Calculated properties

* ZnIn$_{2}$SnN$_{4}$ (space group Pmn2$_{1}$), start: HSE06: G0W0@HSE06 smallest direct quasiparticle gap from G0W0 on top of HSE06 1.32 eV, difference between the lowest direct and fundamental band gaps (E$_{dir}$ − E$_{g}$) from G₀W₀ on top of HSE06 0.00 eV
* AlN (space group P6$_{3}$mc), start: HSE06: G0W0@HSE06 smallest direct quasiparticle gap from G0W0 on top of HSE06 4.01 eV, difference between the lowest direct and fundamental band gaps (E$_{dir}$ − E$_{g}$) from G₀W₀ on top of HSE06 0.18 eV; vs observed: AlN (F-43m): smallest direct gap 5.93 eV (film, spectroscopic ellipsometry)